Calculated properties

| Compound | Space group | Case | Theory | Remark | Result | expt. |
|---|---|---|---|---|---|---|
| orthorhombic Nb-Ni-Al compound NbNi<sub>2</sub>Al<sub>8</sub> | Immm | - | r²SCAN | - | theoretical band gap 0.00 eV | - |
| C6H18N8O6S2 | P-1 | - | r²SCAN+D3(BJ) | - | bulk modulus B<sub>0</sub> 23 GPa | - |
| monoclinic Rb<sub>2</sub>K<sub>2</sub>Zn<sub>2</sub>SiGe | Cm | Cm configuration, 67% heteroatomic pairs | r²SCAN | - | mass per unit volume 3.060 g/cm³; average nearest-neighbour interatomic distance 2.972 Å; lattice parameter a 14.70 Å; b 10.69 Å; c 10.02 Å; interaxial angle β in the conventional cell 96.17 ° | - |
| tetragonal cesium monouranate | I4/mmm | +0.75% (001) biaxial strain | PBEsol | without LO-TO splitting | top zone-centre optical mode 668 cm⁻¹ | - |
| Al1 Ga1 Ni6 Si4 | P6/mmm | - | PET-OMat-S (machine-learned potential) | - | arithmetic mean of the Voigt and Reuss shear moduli 90.11 GPa; VRH Young's modulus 226.9 GPa; elastic stiffness coefficient c<sub>11</sub> 274.3 GPa; elastic stiffness coefficient c<sub>12</sub> 100.1 GPa; elastic stiffness coefficient c<sub>13</sub> 80.33 GPa; elastic stiffness coefficient c<sub>33</sub> 346.4 GPa | - |
| rhombohedral NbMoS<sub>2</sub>Se<sub>2</sub> | R3m | external pressure of 3 GPa | r²SCAN+rVV10 | - | density of states N(E) averaged over approximately E<sub>F</sub> ± 0.2 eV 0.458 states/eV per atom | - |
| triclinic C<sub>26</sub>H<sub>12</sub>Se<sub>8</sub> | P-1 | at the lattice parameters of C<sub>26</sub>H<sub>12</sub>S<sub>8</sub> | DD-RSH-CAM | - | theoretical band gap 2.19 eV | - |
| tetragonal barium scandium hafnium oxide BaSc<sub>2</sub>HfO<sub>6</sub> | P4/mmm | - | r²SCAN0 | - | theoretical band gap 3.72 eV | - |
| Ga$_4$S$_2$SeTe | - | nanosheet | MS2 | doubtful | CBM depth below vacuum 3.84 eV | - |
| AgCuHgSnTe4 | I-4 | -1.5% uniaxial strain along [100] | PBEsol0 | doubtful: the run may have ended in a false, metastable or unconverged electronic or spin state | theoretical band gap 0.19 eV | - |
| CdI2-type germanium(IV) sulfide | - | - | PET-OMat-S (machine-learned potential) | doubtful: it includes the strain energy of another functional's geometry | E − E(P3121) 41.30 meV/atom | - |
| orthorhombic YCrFeCoC | Pmmm | -4.5% (001) biaxial strain | optPBE-vdW | - | net magnetization 0.25 μB per atom | - |
| ZnAl2HfN4 | Pm | - | PBEsol | - | effective mass of electrons 0.32 m_0 | - |
| tetragonal Sr<sub>3</sub>Ge<sub>2</sub>O<sub>7</sub> | I4/mmm | +1.5% axial strain in the [110] direction | r²SCAN | - | harmonic mean of the directional hole effective masses 1.450 m_0; E<sub>strain</sub> 2.064 meV/atom; applied uniaxial stress (σ > 0 for tension) 3.855 GPa | - |
| rhombohedral carbon | R-3m | -1% axial strain in the [0001] direction | rVV10 | - | cell volume per atom 9.0 Å3/atom | unstrained C (Fd-3m): volume 5.67 Å³/atom (diffraction) |
| trigonal molybdenum vanadium telluride MoVTe<sub>4</sub> | P-3m1 | -2% (0001) biaxial strain | HSE06 | - | net magnetization 0.17 μB per atom | - |
| GeF4 | Fdd2 | - | rev-vdW-DF2 | doubtful | lattice parameter a 8.782 Å; b 16.77 Å; c 4.444 Å | - |
| trigonal Ru-Rh-Al compound RuRh<sub>2</sub>Al<sub>3</sub> | P-3m1 | at the lattice parameters of RuNi<sub>2</sub>Al<sub>3</sub> | HISS | - | theoretical band gap 0.00 eV | - |
| Sc2MnC2 | C2/m | - | r²SCAN | - | ΔE<sub>f</sub> -0.49 eV atom⁻¹ | - |
| ZrMoSn2S8 | C2/m | +2.4% uniaxial strain along [100], other dimensions held | r²SCAN | - | theoretical band gap 0.00 eV | - |
| triclinic C<sub>22</sub>H<sub>10</sub>Cl<sub>4</sub>N<sub>2</sub> | P-1 | - | HSE06+D3(BJ) | - | effective mass of electrons 2.35 m_0 | - |
| orthorhombic ordered MgTe<sub>0.2</sub>Se<sub>0.8</sub> | Immm | - | HSE06 | - | theoretical band gap 1.62 eV | - |
| tetragonal cesium sodium cadmium phosphide CsNaCd<sub>2</sub>P<sub>2</sub> | P4mm | at the lattice parameters of CsNaMg<sub>2</sub>P<sub>2</sub> | PBEsol | - | theoretical band gap 0.24 eV | - |
| monoclinic CuBi<sub>2</sub>S<sub>3</sub>F | P2<sub>1</sub>/m | - | rev-vdW-DF2 | doubtful: it includes the strain energy of another functional's geometry | ΔE<sub>f</sub> -0.73 eV atom⁻¹ | - |